Calculations on Ba2TiNbO6 (P4/mmm) (on the lattice of Sr2TiNbO6) with SCAN (remark: doubtful: the k-mesh, or the interpolation on it, may be too coarse) yield a density of electronic states g(E) within roughly 0.2 eV on either side of the Fermi level of 0.186 states/eV per atom.

With PBEsol, we obtain for Ru$_3$LiSi$_2$ (P6/mmm, no. 191) (fixed YRu$_3$Si$_2$ cell) a density of electronic states g(E) within roughly 0.2 eV on either side of the Fermi level of 0.974 states/eV per atom, a spin polarisation in the vicinity of the Fermi level of -7.02 % and a maximum local spin moment of 0.494 μB.

Calculations on Cr$_3$NiC$_4$ (Pmmm, no. 47) with PBE yield a density of electronic states g(E) within roughly 0.2 eV on either side of the Fermi level of 0.588 states/eV per atom, a spin polarisation in the vicinity of the Fermi level of 3.90 % and a maximum local spin moment of 1.301 μB.

Calculations on Ni$_3$PtGeSi$_3$ (Pm, no. 6) (at 8 gigapascals) with PW91 yield a density of electronic states g(E) within roughly 0.2 eV on either side of the Fermi level of 0.276 states/eV per atom.

With rev-vdW-DF2, we obtain for NbWTe4 (P-6m2) (-2% biaxial strain in the (0001) plane) a density of electronic states g(E) within roughly 0.2 eV on either side of the Fermi level of 0.686 states/eV per atom, an energy relative to the unstrained structure of 9.492 meV/atom and a half-trace of the in-plane stress tensor (compression negative) of -2.788 GPa.

With r2SCAN, we obtain for Nb$_3$Ti$_3$C$_4$ (P$\bar{3}$m1, no. 164) (at 10 gigapascals) a density of electronic states g(E) within roughly 0.2 eV on either side of the Fermi level of 0.401 states/eV per atom.

Calculations on AuTe2I (Pmma, orthorhombic) (under uniaxial strain of -1.6% in the [010] direction) with SCAN (remark: doubtful) yield a density of electronic states g(E) within roughly 0.2 eV on either side of the Fermi level of 0.075 states/eV per atom.

Calculations on Co$_7$Rh (C2/m, no. 12) (uniaxial [001] strain of -1%) with PBEsol yield a density of electronic states g(E) within roughly 0.2 eV on either side of the Fermi level of 1.232 states/eV per atom, a spin polarisation in the vicinity of the Fermi level of -58.74 %, a maximum local spin moment of 1.728 μB, an energy relative to the unstrained structure of 1.061 meV/atom and a stress along the uniaxial loading direction (positive for tension) of -3.080 GPa.

With PBEsol, we obtain for SnZn$_2$LaAs (P4/nmm, no. 129) a density of electronic states g(E) within roughly 0.2 eV on either side of the Fermi level of 0.348 states/eV per atom.

With PBE+U, we obtain for WNiCu$_2$O$_6$ (R3, no. 146) a density of electronic states g(E) within roughly 0.2 eV on either side of the Fermi level of 0.325 states/eV per atom, a spin polarisation in the vicinity of the Fermi level of -100 % and a maximum local spin moment of 1.800 μB.

With rev-vdW-DF2, we obtain for Pt$_2$VS$_3$Se$_3$ (P3m1, no. 156) (fixed SnPt$_2$S$_3$Se$_3$ cell) a density of electronic states g(E) within roughly 0.2 eV on either side of the Fermi level of 0.341 states/eV per atom, a spin polarisation in the vicinity of the Fermi level of 75.13 % and a maximum local spin moment of 1.374 μB.

Calculations on TiNaO$_2$ (R$\bar{3}$m, no. 166) with LDA yield a density of electronic states g(E) within roughly 0.2 eV on either side of the Fermi level of 0.619 states/eV per atom, an avg. Fermi velocity v$_F$ of 2.298 10⁵ m/s and a maximum local spin moment of 0.000 μB.

Measurements on unstrained Co0.75Mn0.25 (alloy, Fm-3m) find an ordered moment of 0.6 μB (for Co, average moment). Calculations on Co$_3$Mn (Pm$\bar{3}$m, no. 221) (fixed MnZn$_3$ cell) with LDA yield a density of electronic states g(E) within roughly 0.2 eV on either side of the Fermi level of 2.047 states/eV per atom, an avg. Fermi velocity v$_F$ of 2.068 10⁵ m/s, a spin polarisation in the vicinity of the Fermi level of -9.54 % and a maximum local spin moment of 2.377 μB.

Calculations on a sheet of PdTaNbS6 with PBEsol yield a density of electronic states g(E) within roughly 0.2 eV on either side of the Fermi level of 0.154 states/eV per atom.

With LDA, we obtain for BaTl2 (P63/mmc) (remark: doubtful) a density of electronic states g(E) within roughly 0.2 eV on either side of the Fermi level of 0.163 states/eV per atom.

Calculations on WTaTe$_4$ (P$\bar{6}$m2, no. 187) (under biaxial strain of -2% in the (0001) plane) with rev-vdW-DF2 yield a density of electronic states g(E) within roughly 0.2 eV on either side of the Fermi level of 0.641 states/eV per atom and a half-trace of the in-plane stress tensor (compression negative) of -3.072 GPa.

Calculations on PbHgAuP$_2$ (Cm, no. 8) with PBEsol+D3 yield a density of electronic states g(E) within roughly 0.2 eV on either side of the Fermi level of 0.340 states/eV per atom.

Calculations on Au2PdSn2Sb (P-4m2) (on the lattice of Au2InSn2Sb) with PBEsol (remark: doubtful) yield a density of electronic states g(E) within roughly 0.2 eV on either side of the Fermi level of 0.460 states/eV per atom.

With PBE, we obtain for PtNi (Pm$\bar{3}$m, no. 221) (at 1.5 gigapascals) a density of electronic states g(E) within roughly 0.2 eV on either side of the Fermi level of 1.665 states/eV per atom and an avg. Fermi velocity v$_F$ of 3.239 10⁵ m/s.

With optB88-vdW, we obtain for GaCu$_3$Ni$_3$Ta (Pmmm, no. 47) (at 4 gigapascals) a density of electronic states g(E) within roughly 0.2 eV on either side of the Fermi level of 0.982 states/eV per atom.

Calculations on ordered Hf$_{0.5}$Zr$_{0.5}$WMo (Imm2, no. 44) (under biaxial strain of +0.75% in the (001) plane) with SCAN yield a density of electronic states g(E) within roughly 0.2 eV on either side of the Fermi level of 0.468 states/eV per atom.

Experimentally, CuTi (P4/nmm) at ambient pressure has a melting point of 1258 K. Calculations on γ-CuTi (P4/nmm, no. 129) (at 3 gigapascals) with PBEsol yield a density of electronic states g(E) within roughly 0.2 eV on either side of the Fermi level of 0.584 states/eV per atom, an avg. Fermi velocity v$_F$ of 3.861 10⁵ m/s and a T$_m$ of 1275 K.

With PBE, we obtain for PdRuSi (Amm2) a density of electronic states g(E) within roughly 0.2 eV on either side of the Fermi level of 0.570 states/eV per atom.

Calculations on ZnCu$_2$Cl$_6$ (C2/m, no. 12) with optB88-vdW yield a density of electronic states g(E) within roughly 0.2 eV on either side of the Fermi level of 0.877 states/eV per atom, a spin polarisation in the vicinity of the Fermi level of -91.60 % and a maximum local spin moment of 0.465 μB.

Calculations on ordered Zr$_{0.5}$Hf$_{0.5}$WSi$_2$ (Pmm2, no. 25) (at 4 gigapascals) with LDA yield a density of electronic states g(E) within roughly 0.2 eV on either side of the Fermi level of 0.385 states/eV per atom.

With LAK, we obtain for AlAuLu$_2$Se$_5$ (P3m1, no. 156) a density of electronic states g(E) within roughly 0.2 eV on either side of the Fermi level of 0.120 states/eV per atom.

Calculations on AgSbSe$_2$ (R$\bar{3}$m, no. 166) (fixed AgAsSe$_2$ cell) with r2SCAN yield a density of electronic states g(E) within roughly 0.2 eV on either side of the Fermi level of 0.140 states/eV per atom.

Calculations on ordered Hf$_{0.25}$Zr$_{0.75}$N (Cmmm, no. 65) ([100], [001] shear strain component = +2.25%) with r2SCAN yield a density of electronic states g(E) within roughly 0.2 eV on either side of the Fermi level of 0.325 states/eV per atom, an energy relative to the unstrained structure of 4.300 meV/atom and a stress in shear of 5.125 GPa.

Calculations on a free-standing 2D crystal of NbSe$_2$ (ε$_{biax}$ = -1.5% in plane) with GFN1-xTB (tight binding) yield a density of electronic states g(E) within roughly 0.2 eV on either side of the Fermi level of 1.643 states/eV per atom, an energy relative to the unstrained structure of 2.152 meV/atom and an average in-plane stress (tensile positive) of -0.605 N/m.

Calculations on a free-standing 2D crystal of FeCl$_2$ with PBEsol yield a density of electronic states g(E) within roughly 0.2 eV on either side of the Fermi level of 0.705 states/eV per atom, a spin polarisation in the vicinity of the Fermi level of -100 % and a maximum local spin moment of 3.452 μB.

Calculations on PtCo$_3$Rh (R3m, no. 160) (under biaxial strain of +0.8% in the (0001) plane) with LDA yield a density of electronic states g(E) within roughly 0.2 eV on either side of the Fermi level of 1.371 states/eV per atom, a spin polarisation in the vicinity of the Fermi level of -26.49 % and a maximum local spin moment of 1.686 μB.

Calculations on ordered Hf$_{0.25}$Zr$_{0.5}$Ti$_{0.25}$N (Pmm2, no. 25) (under biaxial strain of +2% in the (001) plane) with PBE yield a density of electronic states g(E) within roughly 0.2 eV on either side of the Fermi level of 0.318 states/eV per atom.